Computed values

* Eu1 Pd2 Si2 [I4/mmm, tetragonal]: r2SCAN+rVV10 formation energy -0.87 eV/atom
* rock-salt NaBr [Fm-3m]: rev-vdW-DF2 formation energy -1.62 eV/atom [observed: formation enthalpy -361 kJ/mol (cubic, 298 K)]
* CaC2-type barium carbide, on the r2SCAN structure: RPA formation energy -0.19 eV/atom [observed: formation enthalpy -74.9 kJ/mol (298.15 K)]
* sulvanite Cu3NbSe4 [P-43m]: LAK formation energy -0.64 eV/atom
* MgCu2-type ZrZn$_{2}$: BLYP formation energy -0.23 eV/atom [observed: formation enthalpy -148 kJ/mol (298 K)]
* hexagonal CrH [P63/mmc]: HSE06+D3 formation energy -0.02 eV/atom [observed: formation enthalpy -6 kJ/mol, or -0.031 eV/atom (298 to 423 K)]
* Ga4 S7 Sn1 [Pc, monoclinic]: PBE+D3 (remark: D3 may have made this false) formation energy -0.68 eV/atom
* monazite lanthanum phosphate: rev-vdW-DF2 formation energy -3.17 eV/atom [observed: formation enthalpy -1994 kJ/mol (powder, 298 K, oxide melt solution calorimetry)]